DFT results

Formula, Space group, System, Functional, Remark, Result, measured
B2NP, "R3m, #160", -, PBE, doubtful: it includes the strain energy of another functional's geometry, E_form -0.38 eV/atom, -
TaVC2, "P4/mmm, #123", "(110) facet, 10.8 Å film", LDA, -, theoretical bandgap 0.00 eV, -
GaS, "R-3m, #166", "2D sheet, 4 layers", r²SCAN+rVV10, -, theoretical bandgap 2.09 eV, "GaS (3-layer polytype, R-3m): band gap = 2.55 eV (film, room-temperature photoluminescence)"
Al2PSb, "P-4m2, #115", "neutral vacancy on the P sublattice (VP), 32-atom cell, from the pure elements", LAK, doubtful: it includes the strain energy of another functional's geometry, ΔEf 4.45 eV, -
epsilon-FeSi-type NiSi, -, "(001) facet, 8.9 Å film", PBE, -, mean density of states in a window of roughly ±0.2 eV centred on EF 0.330 states/eV per atom, -
Al10InGaN12, "C2/m, #12", -, mBJ, -, hole eff. mass (directional harmonic avg.) 0.781 m_0, -
TiAl, "Pmmm, #47", "Zn atom occupying a Ti lattice site (ZnTi) (next to 5 Al and 7 Ti), 16.7% Zn", LDA, -, mean density of states in a window of roughly ±0.4 eV centred on EF 0.841 states/eV per atom, -
ScAlN2, "P4/mmm, #123", "(110) facet, 4.3 Å film", r2SCAN, -, electron affinity χ 2.14 eV, -
ScInN2, P-1, "neutral Sc vacancy (site 1 of 2), 24-atom cell", r2SCAN, -, "avg. 1NN radial relaxation around the defect (+ outward, − inward) 0.148 Å; maximum host-atom displacement 0.164 Å", -
half-Heusler YAuPb, -, "(110) facet, 4.8 Å film", PBE, -, electron affinity χ 3.09 eV, -
NbWSe4, "C2/m, #12", -, rev-vdW-DF2, -, E_form -0.70 eV/atom, -
CsSeO4, "I4_1/amd, #141", -, PBEsol, -, theoretical bandgap 0.00 eV, -
GaAlSbAs, "Cm, #8", -, r2SCAN, doubtful: it includes the strain energy of another functional's geometry, E_form -0.37 eV/atom, -
TaTiGeSi3, "C2, #5", -, PBEsol, doubtful: it includes the strain energy of another functional's geometry, alloy formation enthalpy from the C2 parent compounds Ti2GeSi3 and Ta2GeSi3 -17.13 meV atom⁻¹, -
Ba2SrTi3O9, P4mm, "Nb substituting for Ti (site 1 of 3), 1 in 6", PBEsol, -, unit-cell edge length a 3.965 Å; c 11.91 Å; mean dopant-site bond length (CN = 6) 1.987 Å; volumetric strain based on volume per atom 0.893 %, -
half-Heusler ThPtSn, -, -, r2SCAN, -, unit-cell edge length a 6.797 Å, a = 6.736 Å
TaWC, "P3m1, #156", -, r²SCAN+rVV10, -, atomic volume 13.0 Å^3/atom, -
BaGa2, "P4/nmm, #129", "Sn atom occupying a Ga lattice site (SnGa) (site 2 of 2), 1 in 16", PBEsol, -, mean density of states in a window of roughly ±0.4 eV centred on EF 0.323 states/eV per atom, -
AuCuSnBi, "Pmm2, #25", -, PET-OMat-S (machine-learned potential), -, E_form -0.01 eV/atom, -
TiN, I4/mmm, "neutral N vacancy, under +3.6% of biaxial strain in the (001) plane, 32-atom cell", PBE, -, mean density of states in a window of roughly ±0.4 eV centred on EF 0.463 states/eV per atom, -
In3GaTeSe3, "P3m1, #156", "neutral O in an interstitial position (O(i)), 32-atom cell", PBE+D3(BJ), -, maximum host-atom displacement 0.610 Å, -
Ag3Li3Ga2, P-6m2, "neutral Ga vacancy (site 2 of 2), 24-atom cell", PBE+D3(BJ), -, mean density of states in a window of roughly ±0.4 eV centred on EF 0.331 states/eV per atom, -
Mg4SiGe, "P4/mmm, #123", "Li atom occupying a Mg lattice site (LiMg), 1 in 16", PBE0, doubtful, net spin magnetisation per cell 0.250 μB; largest on-site spin moment 0.041 μB, -
SiS2, -, "Se atom occupying a S lattice site (SeS) in a sheet, 1 in 24", PBE+D4, -, ionization energy 5.45 eV, -